Calculated properties

Within r²SCAN, a fluorine-on-oxygen substitution (site 4 of 4) in LuScSi₂O₇ in No. 5 (1 in every 21 substituted) is found to have an a-axis length of 6.681 Å, a lattice constant b of 8.816 Å, a lattice constant c of 4.651 Å, an average distance from the dopant atom to the nearest neighboring atom of 1.676 Å and a change in average atomic volume of 1.666 %. Within PBEsol, Au₃CuSn₄ in No. 12 is found to have an a-axis length of 13.04 Å, a lattice constant b of 4.302 Å, a lattice constant c of 7.413 Å, a density of 10.93 g/cc, a nearest-neighbor distance averaged over all atoms of 2.711 Å and a lattice angle β of the conventional cell of 124.4 °. Within PBE, a palladium-on-nickel substitution in nickel monoaluminide in No. 65 (25% Pd doping, -2% biaxial strain in the (110) plane) is found to have an a-axis length of 4.010 Å, a lattice constant b of 4.283 Å, a lattice constant c of 2.836 Å, a mean dopant–neighbour distance over the 8 closest atoms of 2.512 Å and a change in average atomic volume of 3.505 %. Within PBE, SnSi₅Ge₆ in No. 156 is found to have an a-axis length of 4.033 Å and a lattice constant c of 19.76 Å. A sheet of W2MoS6 was studied in r²SCAN, where its a-axis length equals 3.183 Å, its lattice constant b equals 16.54 Å and its thickness between the outermost atoms equals 3.115 Å. Si2CGe in P3m1 was studied in PBE, where its a-axis length equals 3.466 Å, its lattice constant c equals 5.980 Å, its density equals 3.758 g/cc, its nearest-neighbor distance averaged over all atoms equals 2.053 Å and its shortest interatomic distance d_min equals 1.923 Å. Within r²SCAN, a magnesium-on-aluminum substitution (site 1 of 7) in Al₇P₂As₅ in No. 160 (1 in every 21 substituted) is found to have an a-axis length of 3.983 Å, a lattice constant c of 68.30 Å, a mean dopant–neighbour distance over the 4 closest atoms of 2.540 Å and a change in average atomic volume of 0.830 %. Within LDA, ordered Ge₁.₅Si₁.₅N₄ in No. 5 is found to have an a-axis length of 9.305 Å, a lattice constant b of 6.595 Å, a lattice constant c of 6.533 Å, a density of 4.807 g/cc, a nearest-neighbor distance averaged over all atoms of 1.752 Å and a lattice angle β of the conventional cell of 134.5 °. Within PBEsol, a tin-on-indium substitution in alpha-copper indium diselenide (1 in every 8 substituted) is found to have an a-axis length of 5.783 Å, a lattice constant c of 11.63 Å, a mean dopant–neighbour distance over the 4 closest atoms of 2.716 Å and a change in average atomic volume of 0.535 %. Within PBE+D3(BJ), a tungsten-on-molybdenum substitution in TaMoS₂Se₂ in No. 187 (1 in every 4 substituted) is found to have an a-axis length of 3.285 Å, a lattice constant c of 12.37 Å, a mean dopant–neighbour distance over the 6 closest atoms of 2.429 Å and a change in average atomic volume of 0.109 %. Within PBE, lanthanum yttrium oxide in No. 1 is found to have an a-axis length of 3.634 Å, a lattice constant b of 7.494 Å and a lattice constant c of 8.919 Å. Within PBE, Ag₆InSn in No. 123 is found to have an a-axis length of 4.290 Å and a lattice constant c of 8.355 Å. Within rev-vdW-DF2, a chlorine-on-sulfur substitution in ordered GeS₀.₅Se₀.₅ in No. 31 (Cl doping level: 25%) is found to have an a-axis length of 3.778 Å, a lattice constant b of 10.87 Å, a lattice constant c of 4.333 Å, a mean dopant–neighbour distance over the 3 closest atoms of 2.824 Å and a change in average atomic volume of 0.289 %. Within PBEsol, Hf₃Zr₃SiC₂N₃ in No. 8 is found to have an a-axis length of 5.789 Å, a lattice constant b of 10.01 Å, a lattice constant c of 5.749 Å, a density of 9.566 g/cc, a nearest-neighbor distance averaged over all atoms of 2.246 Å and a lattice angle β of the conventional cell of 109.7 °. Within LDA, an antimony-on-tungsten substitution in ordered W₀.₂₅Mo₀.₇₅N in No. 164 (1 in every 4 substituted) is found to have an a-axis length of 2.834 Å, a lattice constant c of 11.48 Å, a mean dopant–neighbour distance over the 6 closest atoms of 2.370 Å and a change in average atomic volume of 2.442 %. Li₂MgMn₃O₈ in No. 166 was studied in PBE, where its a-axis length equals 5.769 Å and its lattice constant c equals 14.68 Å. AgCuAl₃ in No. 156 was studied in PBEsol, where its a-axis length equals 4.231 Å and its lattice constant c equals 15.49 Å. Within PBE, Ga substituting for Zn in ZnAs in Pbca (12.5% Ga) is found to have an a-axis length of 5.762 Å, a lattice constant b of 7.407 Å, a lattice constant c of 7.701 Å, a mean dopant–neighbour distance over the 5 closest atoms of 2.682 Å and a change in average atomic volume of 1.972 %. Within PBE, Ta3AlC2 in P63/mmc is found to have an a-axis length of 3.102 Å and a lattice constant c of 19.29 Å. As measured, it has a = 3.09, c = 19.16 Å. In₂AlGaO₆ in No. 187 was studied in PBEsol, where its a-axis length equals 3.293 Å and its lattice constant c equals 11.98 Å. half-Heusler LuPtBi was studied in PBE, where its a-axis length equals 6.676 Å, its density equals 12.93 g/cc, its nearest-neighbor distance averaged over all atoms equals 2.891 Å and its shortest interatomic distance d_min equals 2.891 Å. In experiments on it, a = 6.586 Å (295 K, powder X-ray diffraction refinement). A copper-on-cadmium substitution in Zn₂CdSb₂P₄ in No. 111 (1 in every 4 substituted) was studied in PBE, where its a-axis length equals 6.023 Å, its lattice constant c equals 6.090 Å, its mean dopant–neighbour distance over the 4 closest atoms equals 2.552 Å and its change in average atomic volume equals -1.839 %. Within PBE+D3(BJ), NbWO₄ in No. 187 is found to have an a-axis length of 2.891 Å and a lattice constant c of 9.858 Å. Ba₂SrO₃ in No. 164 was studied in PBE, where its a-axis length equals 3.864 Å and its lattice constant c equals 9.498 Å.